Calculated properties

At the r²SCAN level, C1 O1 Ti4 in No. 119 shows a shear modulus of 103 GPa and a Young modulus of 258 GPa.
At the r²SCAN level, the Ge1 N4 Si1 Zn2 (100) surface in No. 4 shows a surface energy per unit area of 2.01 J/m².
At the r²SCAN level, TiTa2Fe8Al in R3m shows a ΔH_f of -0.15 eV atom⁻¹.
At the r2SCAN+rVV10 level, barium calcium carbonate (BaCa(CO₃)₂) in No. 150 shows a volume of 13.1 Å³/atom. Experiment gives BaCa(CO3)2 (P321) a volume of 13.41 Å³/atom (diffraction).
According to r²SCAN, In1 La3 Te6 in No. 58 has a ΔH_f of -1.51 eV atom⁻¹.
According to r²SCAN, the Mg1 Ni1 Sb2 (022̄1) surface in No. 164 (non-spin-polarized) has an E_vac − E_F of 4.27 eV.
At the r²SCAN level, Ge1 Nb5 in No. 65 (species: B C S) shows an energy released by reaction with elemental solid B of 1.93 eV per B atom, a mass of B taken up in step 1 relative to initial sample mass of 4.0 %, an energy given off on taking up solid C of 1.77 eV per C atom, a mass of C taken up in step 1 relative to initial sample mass of 3.4 %, a negative of the reaction energy (−ΔE_r) with solid S of 2.48 eV per S atom and a mass of S taken up in step 1 relative to initial sample mass of 2.6 %.
At the r2SCAN+U level, the (10-12) surface of YCrTeO6 in P-31c shows a surface energy per unit area of 1.33 J/m².
At the r²SCAN level, Co6 Ge6 Ti1 in No. 191 shows a volume of 12.6 Å³/atom.
According to r²SCAN, B2 Mn3 in No. 127 has a volume of 8.8 Å³/atom.
At the r2SCAN+U+rVV10 level, triclinic cupric tungstate in No. 2 shows a magnetic moment per atom of 0.00 Bohr magnetons per atom.
According to r²SCAN, CaHfN2 in R-3m has a mass density of 7.88 g/cm3, a formation energy with respect to competing phases of -183 meV atom⁻¹ and a cohesive energy E_c of 6.32 eV atom⁻¹.
According to r²SCAN, CaGeO3 in C2/c has a mass density of 3.77 g/cm3, a formation energy with respect to competing phases of 39 meV atom⁻¹ and a cohesive energy E_c of 5.39 eV atom⁻¹. In experiments on CaGeO3 (perovskite, Pnma), the density is 5.17 g/cm³.
At the r²SCAN level, the C2 Ta1 Ti1 (101̄4) surface in No. 166 shows a r2SCAN-calculated hydrogen adsorption energy ΔE_H of 0.13 eV, a r2SCAN-calculated nitrogen adsorption energy ΔE_N of 0.23 eV and an E_ads(H) − E_ads(N) (r2SCAN) of -0.099 eV.
At the HSE06+D3 level, Bi2 Pb1 Se4 in No. 166 shows a ΔH_f of -0.47 eV atom⁻¹.
At the r²SCAN level, the As1 Mn1 Rh1 (101̄1) surface in No. 189 shows an E_vac − E_F of 4.38 eV.
According to RPBE, the Mo1 Sc2 (001) surface in No. 129 has a RPBE-calculated adsorption energy E_ads for CO of -3.28 eV.
According to GW (G₀W₀@r2SCAN), 3C-SiC in F-43m (start: r²SCAN) has a theoretical E_gap of 2.57 eV. As measured, it has a band gap of 2.36 eV (3C, 298 K).
At the r2SCAN+rVV10 level, the neutral Zn vacancy (V_Zn) in Hg3 S4 Zn1 in No. 215 shows a change in net spin moment caused by a single vacancy of 0.00 Bohr magnetons.
According to LDA, B2 Ca1 Hf1 O6 in No. 148 has a mass density of 5.18 g/cm3 and a formation energy with respect to competing phases of 40 meV atom⁻¹.
At the r²SCAN level, the Ga6 Rh5 (011) surface in No. 71 shows an E_vac − E_F of 4.25 eV.
According to r²SCAN, Nd2O3 in P-3m1 has a ΔH_f of -3.63 eV atom⁻¹. Measurements on it find a formation enthalpy of -1808 kJ/mol (powder, 298 K, solution calorimetry).
According to HSE06, Cs4SrH6 in R-3c has a volume of 28.8 Å³/atom.
At the r2SCAN+rVV10 level, Ag2 Sb1 Y5 in No. 140 shows a ΔH_f of -0.52 eV atom⁻¹.